compound, space group, system, functional, remark, result, experiment
BaZnGe2O6, R-3, -, MACE-MPA-0 (machine-learned potential), -, elastic constant C44 16.87 GPa; Poisson's ratio (Hill average) 0.330; longitudinal speed of sound in a polycrystal 5.500 km/s; transverse speed of sound in a polycrystal 2.772 km/s; elastic Debye temperature 377.8 K, -
SnO2 (tin dioxide), I4/m, +2.25% [100]/[001] shear strain, GW (G₀W₀@r²SCAN), -, calculated band gap 3.8 eV, "unstrained SnO2 (rutile, P42/mnm): band gap 3.59 eV"
GeSe2 (germanium diselenide), P41212, +1.5% [100]/[001] shear strain, HSE06, -, calculated band gap 2.0 eV, unstrained GeSe2 (P21/c): band gap 2.74 eV (at an unstated temperature)
TiB, Pnma, -, r2SCAN, -, lattice constant a 6.104 Å; lattice constant b 3.047 Å; lattice constant c 4.556 Å; density 4.599 g/cm³; mean distance to the nearest neighbour 2.080 Å; shortest distance from B to its first shell of neighbours 1.811 Å, "a = 6.14, c = 4.57 Å (polycrystal, Debye-Scherrer X-ray powder diffraction, on the paper's own axes), density 4.57 g/cm³"
InGa3P4, P3m1, -, HSE06, -, calculated band gap 1.7 eV, -
Ag3VSSe3, R3m, -, HSE12s, without LO-TO splitting, highest zone-center phonon frequency 427 cm-1, -
HfZrMoSe6, P312, -, HSE06, -, net magnetic moment 0.2 μB/atom, -
Ru2As3Bi, Pm, -, HSE06, -, calculated band gap 0.4 eV, -
C12H8O4S4, C2221, -, r²SCAN+D3(BJ)-ATM, -, calculated smallest direct gap 1.744 eV, -
TiSb3P, Pm, -, optPBE-vdW, -, density of states within about 0.2 eV of the Fermi level 0.650 states/eV per atom, -
BaNaSeF, P4/nmm, -, SevenNet-0 (machine-learned potential), -, shear modulus (Hill average) 16.54 GPa; Young's modulus (Hill average) 43.08 GPa; elastic constant C11 73.93 GPa; elastic constant C12 20.99 GPa; elastic constant C13 24.89 GPa; elastic constant C33 44.58 GPa, -
MoPt2Se5Te, P3m1, -, r²SCAN-L, doubtful: it includes the strain energy of another functional's geometry, formation energy -0.3 eV/atom, -